DFT results

## monoclinic ZrSnPtSe₅S in Cm, No. 8
r2SCAN+rVV10 results
atomic volume: 23.8 Å³ per atom

## tetragonal Pd₂Cu₂InSn in I4mm, No. 107
GGA-PBEsol results
atomic volume: 16.3 Å³ per atom

## Cu2CdGeSTe3 in Cm
r²SCAN results
atomic volume: 26.2 Å³ per atom

## tetragonal LaMoN₂ in P4/mmm, No. 123
GGA-PBEsol results
remark: doubtful: it relaxed to a cell whose proportions differ from the given one's by over 8%
atomic volume: 14.0 Å³ per atom

## monoclinic BaBi₂As in C2/m, No. 12
GGA-PBEsol results
atomic volume: 33.3 Å³ per atom

## monoclinic Cu₂Pd₈Pt in C2/m, No. 12
EAM (force field) results
atomic volume: 14.3 Å³ per atom

## tetragonal Pt₃Ga in I4/mcm, No. 140
r²SCAN results
atomic volume: 15.0 Å³ per atom
expt.: Pt3Ga (P4/mbm): volume = 14.76 Å³/atom (diffraction)

## cubic Rb₂LiCdF₆ in Fm-3m, No. 225
SevenNet-0 (machine-learned potential) results
atomic volume: 16.0 Å³ per atom